Calculated properties

We ran DFT (LDA) on ordered Hf0.5Zr0.5O2 in Pc, no. 7 and found that its theoretical bandgap is 3.90 eV.

When MgB2H8 in P42nm (+0.5% biaxial strain in the (100) plane) is calculated with DFT-r2SCAN, the harmonic average of the effective mass of holes over crystal directions is 1.907 m0, the E_strain is 0.001 meV atom⁻¹ and the mean biaxial stress (tension positive) is 0.214 GPa.

We ran MACE-MPA-0+D3(BJ) (machine-learned potential) on GaAlN2 in P3m1 (+3.6% biaxial strain in the (0001) plane) and found that its E_strain is 35.88 meV atom⁻¹ and its mean biaxial stress (tension positive) is 13.97 GPa.

We ran DFT-HSE06 on Mn2Cd4Se3Te3 in Pm, no. 6 (-3.6% (001) biaxial strain) and found that its highest spin magnetic moment among all atomic sites is 4.492 μB.

When Sn8CuAu in C222, no. 21 (-1% (001) biaxial strain) is calculated with DFT-PBE (remark: doubtful), the mean biaxial stress (tension positive) is -1.067 GPa.

When FeW in Cmmm, no. 65 (-3.6% (001) biaxial strain) is calculated with DFT-PBEsol, the longest center-to-vertex distance in the W coordination polyhedron is 3.016 Å and the (001) out-of-plane strain is 3.156 %.

When HgZn5Te6 in P3m1, no. 156 is calculated with DFT-PBE, the electron band mass is 0.05 m0.

We ran DFT-PBEsol on LaSbIn2O6 in P-3m1, no. 164 (P = 3 GPa) and found that its volume change is -2.023 %.

When InScYN3 in P3m1, no. 156 is calculated with DFT-PBEsol (remark: doubtful), the harmonic average of the effective mass of holes over crystal directions is 0.415 m0.

When InScO3 in R32, no. 155 ((0001) biaxial strain, ε∥ = -4.5%, ε⊥ = 0) is calculated with DFT-PBE, the mean nearest-neighbour (NN) spacing is 2.043 Å, the shortest bond length from O to its first coordination sphere is 2.018 Å and the longest center-to-vertex distance in the O coordination polyhedron is 2.225 Å.

We ran AM05 on NbTi3Si2Ge2 in Pmmm (remark: doubtful: the k-mesh, or the interpolation on it, may be too coarse) and found that its N(E) within ~0.2 eV of EF is 0.616 states/eV per atom.

We ran PET-OMat-S (machine-learned potential) on PtWSe2Te2 in P2/m, no. 10 (remark: doubtful: it includes the strain energy of another functional's geometry) and found that its E_f is -0.13 eV/atom.

We ran DFT-PBEsol on HgPbSeTe in R3m, no. 160 and found that its lowest zone-centre optic mode frequency (negative when imaginary) is 52.65 cm-1.

When a nanosheet of SnVSe3S is calculated with DFT-PBE, the net magnetic moment μ is 0.15 μB per atom.

When tetragonal ZrO2 is calculated with GW (G₀W₀@PBE), the theoretical bandgap is 5.49 eV. Measurements on it find a band gap of 5.8 eV (tetragonal).

We ran DFT-PBEsol on Ge3Si3N8 in P-6 (-3% biaxial strain in the (0001) plane) and found that its harmonic average of the effective mass of holes over crystal directions is 1.305 m0, its E_strain is 30.50 meV atom⁻¹ and its mean biaxial stress (tension positive) is -14.31 GPa.

When GeTiO4 in P-421m, no. 113 (-1.6% (001) biaxial strain) is calculated with DFT-PBE, the unit-cell parameter a is 4.478 Å, the lattice constant c is 5.999 Å, the volumetric mass density is 5.093 g/cm^3, the mean nearest-neighbour (NN) spacing is 1.919 Å, the shortest bond length from O to its first coordination sphere is 1.912 Å and the longest center-to-vertex distance in the O coordination polyhedron is 1.972 Å.

We ran DFT-PBE on Cs2Ge2Br3I3 in Pmmm, no. 47 (P = 0.5 GPa) and found that its unit-cell parameter a is 5.573 Å, its b-axis lattice constant is 5.822 Å, its lattice constant c is 11.93 Å, its volumetric mass density is 4.425 g/cm^3, its mean nearest-neighbour (NN) spacing is 3.088 Å and its shortest bond length from Br to its first coordination sphere is 2.786 Å.

When ordered GaP0.25As0.75 in Amm2, no. 38 (+3% (001) biaxial strain) is calculated with PET-OMat-S (machine-learned potential), the E_strain is 12.86 meV atom⁻¹ and the mean biaxial stress (tension positive) is 2.860 GPa.

When Zr2SnBaO6 in P4/mmm, no. 123 (P = 8 GPa) is calculated with DFT-PBEsol, the theoretical direct band gap is 3.136 eV.

When wurtzite GaN in P63mc (+3% biaxial strain in the (0001) plane, other dimensions held) is calculated with PET-OMAD-S (machine-learned potential), the E_strain is 26.74 meV atom⁻¹ and the mean biaxial stress (tension positive) is 11.69 GPa.

When GaScO3 in R32, no. 155 is calculated with SevenNet-l3i5 (machine-learned potential), the E_f is -2.63 eV/atom.

When Ru (P = 2 GPa) is calculated with PET-OMat-S (machine-learned potential), the volume is 13.7 Å³/atom. Experiment gives Ru (P63/mmc) at ambient pressure a volume of 13.55 Å³/atom (diffraction).

We ran DFT-PBE on Sb2AsPO10 in C2, no. 5 (ε_[001] = -1.5%, uniaxial) and found that its longest center-to-vertex distance in the As coordination polyhedron is 1.718 Å and its mean strain normal to the load axis is 0.111 %.